DFT results

Formula	Space group	System	Method	Remark	Result	expt.
ordered BeSe₀.₅S₀.₅	P-4m2	valence-band holes	HSE06 with spin–orbit coupling	-	Seebeck coefficient at 300 K and a carrier concentration of 1e+18 cm⁻³ 448 μV K⁻¹; Seebeck coefficient at 300 K and a carrier concentration of 1e+19 cm⁻³ 265 μV K⁻¹; Seebeck coefficient at 300 K and a carrier concentration of 1e+20 cm⁻³ 133 μV K⁻¹; Seebeck coefficient at 300 K and a carrier concentration of 1e+21 cm⁻³ 48 μV K⁻¹	-
CdIn₄I₆	P4/mnc	-	HSE06	-	high-frequency dielectric constant ε∞ 7.30; refraction index 2.70; birefringence 0.064; electronic zero-frequency reflectivity R(0) 0.211; electronic polarizability αe 63.2 Å³ per formula unit	-
BaBr₂F₈	I-4	-	r²SCAN	signs depend on the cell's orientation	piezoelectric polarisation per unit strain, e14 -0.18 C/m²; piezoelectric polarisation per unit strain, e15 -0.03 C/m²; piezoelectric polarisation per unit strain, e31 0.13 C/m²; piezoelectric polarisation per unit strain, e36 -0.41 C/m²	-
KAgNpS3	Cmcm	-	r²SCAN	-	volume 25 Å^3/atom	volume 24.65 Å³/atom (296 K, diffraction)
NiGeO3	R-3	at 600 K	r²SCAN+U	-	κ_lat 8.2 W/mK; isotopically pure lattice thermal conductivity 8.3 W/mK; lattice thermal conductivity κL for 100 nm grains 5.7 W/mK; lattice thermal diffusivity (D_lat) 2.1 mm²/s; volumetric specific heat at constant volume 3.93 MJ/(m³ K); heat-capacity-weighted anharmonic linewidth (% of frequency) 2.8	-
NaSmSe₂	R-3m	-	r²SCAN+rVV10	-	volume 26 Å^3/atom	-
Sr2Nb2O7	C2/m	-	r²SCAN	-	high-frequency dielectric constant ε∞ 3.22; ε_ion 9.82; refraction index 1.79; birefringence 0.089; electronic zero-frequency reflectivity R(0) 0.081; electronic polarizability αe 19.9 Å³ per formula unit	Sr2Nb2O7 (Cmc21): refractive index 2.06 (at 589 nm, least principal value)
PdSb₂O₆	P4₂/mnm	-	r²SCAN	-	average on-site force constant of Pd 253 N/m; average on-site force constant of Sb 503 N/m; average on-site force constant of O 227 N/m	-
YHfPd₄Al₂	P-6m2	-	PBEsol with spin–orbit coupling	-	bulk resistivity at room temperature 21 uOhm cm	-
Ag₂MnF₅	C2/c	-	r²SCAN+U and HSE06	-	maximum polar-mode LO frequency ωLO 619 cm⁻¹	-
vacancy-ordered double perovskite Rb₂TiBr₆	-	-	r²SCAN with spin–orbit coupling	-	900 K conductivity-to-relaxation-time ratio (undoped) 0.00091 ×10¹⁸ per Ω m s	-
BaSb₂B₂O₇	R32	-	r²SCAN	-	phonon cut-off frequency ν_max 1048 cm⁻¹; highest Γ-point LO phonon wavenumber 1048 cm⁻¹; average phonon frequency 451 cm⁻¹; Debye temp. (from avg. phonon frequency) 865 K; largest phonon band gap 92 cm⁻¹; phonon zero-point energy EZP 83.9 meV per atom	-